Simulation summary

At the r2SCAN meta-GGA level, Na3LaBi2S6 [C2/m] shows a conduction-band effective mass of 0.83 m₀.

At the r2SCAN+rVV10 level, PdMnTe3 [Pm] shows an occupation n_3d per Mn atom of 5.5, a band center ε_3d − EF of occupied Mn states of -3.26 eV, an occupation n_4d per Pd atom of 9.2, a band center ε_4d − EF of occupied Pd states of -3.41 eV, an occupation n_5s per Te atom of 1.9 and a band center ε_5s − EF of occupied Te states of -11.46 eV.

According to r2SCAN+rVV10, Ga2Y5Sb2 [Cmce] has a saturation magnetisation μ_0M_s of 0.047 T and a Fermi-level spin polarization of 76 %.

According to r2SCAN meta-GGA, Al2Pd4ScY [P-6m2] has an Im ε_inter at ħω = 3 eV of 11 and an Im ε_inter at ħω = 5 eV of 7.0.

At the r2SCAN+rVV10 level, potassium diselenide [P-62m] shows a bulk modulus B of 19 GPa.

At the r2SCAN meta-GGA level, Ca2NiCuN [P4/mmm] shows a magnetic moment of 0.00 μB per atom.

According to r2SCAN meta-GGA, the 193Ir Mössbauer spectrum of Sr2Ca6Ir [Fm-3m] has a δ(Ir) relative to metallic Ir of 2.90 mm/s and an Ir quadrupole splitting of 0.00 mm/s.

At the r2SCAN meta-GGA level, ordered BaRh2Sb1.5As0.5 [P-4m2] shows a D(EF) with spin-orbit interaction of 0.53 per eV per atom.

At the HSE06 hybrid DFT level, MoO3 [Cmcm] shows a computed direct band gap of 2.83 eV and a computed band gap with SOC of 2.74 eV. As measured, MoO3 (Pnma) has a band gap of 2.9 eV. As measured, MoO3 (orthorhombic alpha-MoO3, Pnma) has a smallest direct gap of 3.2 eV (nanostructure, diffuse reflectance spectroscopy).

At the r2SCAN meta-GGA level, Ga2AuPdBa [P4/nmm] shows an Im ε_inter at ħω = 0.5 eV of 79, an Im ε_inter at ħω = 0.75 eV of 55, an Im ε_inter at ħω = 1 eV of 40, an Im ε_inter at ħω = 1.25 eV of 30, an Im ε_inter at ħω = 1.5 eV of 24 and an Im ε_inter at ħω = 2 eV of 13.

At the r2SCAN+rVV10 shifted to the HSE06 gap level, LuLi3Br6 [C2] shows a refractive index at 589 nm normal to the ab plane of 1.88, a n (E ∥ a, λ = 589 nm) of 1.89 and a nb(589 nm) of 1.89.

According to r2SCAN meta-GGA, RhCu8Zn6 [R-3] has a hyperbolic spectral bandwidth Δ(ħω) of 0.00 eV and a mean imaginary part of the interband dielectric function from 800 to 2500 nm of 45.